Calculated properties

Crystal; Symmetry; System; Method; Remark; Highest optical phonon frequency at Γ [cm^-1]; observed
La₂Ag₂Al; Immm, #71; -; r2SCAN meta-GGA; without LO-TO splitting; 237; -
TiNiAs; P6₃/mmc, #194; lattice parameters set to HfNiAs values; PET-OMat-S (machine-learned potential); without LO-TO splitting; 319; -
SrPt₂Al; R3̄m, #166; -; optB88-vdW; without LO-TO splitting; 305; -
Nb₇Pt; I4/mmm, #139; -; r2SCAN meta-GGA; without LO-TO splitting; 240; -
MgTaN₂; I4₁/amd, #141; -; DFT (PBEsol); without LO-TO splitting; 590; -
ScSbO₄; I4₁/a, #88; -; r2SCAN+D3(BJ); without LO-TO splitting; 761; -
CrAsS₄; C2/m, #12; -; rVV10; without LO-TO splitting; 331; -
Y2InGaN4; Amm2; -; PET-MAD-S 1.6+D3(BJ) (machine-learned potential); without LO-TO splitting; 612; -
wurtzite ZnSe; P63mc; -0.5% uniaxial strain along [11-20]; PBEsol+U; without LO-TO splitting; 214; unstrained ZnSe (zinc blende, F-43m): highest zone-centre phonon = 205 cm⁻¹ (powder, 300 K, Raman scattering)
Ir2Ru; Immm; -; SevenNet-l3i5 (machine-learned potential); without LO-TO splitting; 189; -
NbPtAl₂; P4/mmm, #123; -; HISS; without LO-TO splitting; 351; -
LaLuV₂O₈; I4̄m2, #119; -; r2SCAN+D3(BJ)-ATM; without LO-TO splitting; 920; -
BeZn₅Se₆; P3m1, #156; -; r2SCAN meta-GGA; without LO-TO splitting; 517; -
CsRbS; F4̄3m, #216; -; PET-MAD-S 1.6 (machine-learned potential); without LO-TO splitting; 138; -
Cu₃Nb₂O₈; P1̄, #2; -; SevenNet-l3i5 (machine-learned potential); "not the ground state; without LO-TO splitting"; 748; highest zone-centre phonon = 886 cm⁻¹ (powder, 295 K, Raman)
CsNa₂TlCl₄; P2/m, #10; -; DFT (PBEsol); without LO-TO splitting; 171; -
In₄SnSb; P4mm, #99; -; DFT (PBEsol); without LO-TO splitting; 127; -
Ba₂NbSnO₆; Fm3̄m, #225; -; r2SCAN meta-GGA; without LO-TO splitting; 711; -
Pd₄Au₃Al; I4/mmm, #139; -; PET-OMat-S (machine-learned potential); without LO-TO splitting; 213; -
TaNi6Sn; P4/mmm; -; DFT (PBEsol); without LO-TO splitting; 262; -
RbK2NaBr4; P2/m; on the lattice of RbK2NaI4; DFT (PBEsol); without LO-TO splitting; 113; -
HfTiPtS₆; P3m1, #156; -; r2SCAN+rVV10; without LO-TO splitting; 363; -
LaBr₂ (lanthanum(II) bromide); R3m, #160; -; vdW-DF-cx; without LO-TO splitting; 191; -
ordered Ta₀.₂₅Nb₀.₇₅Mo; Pmmm, #47; +1.6% uniaxial deformation along [010], cell otherwise fixed; DFT (PBEsol); without LO-TO splitting; 250; -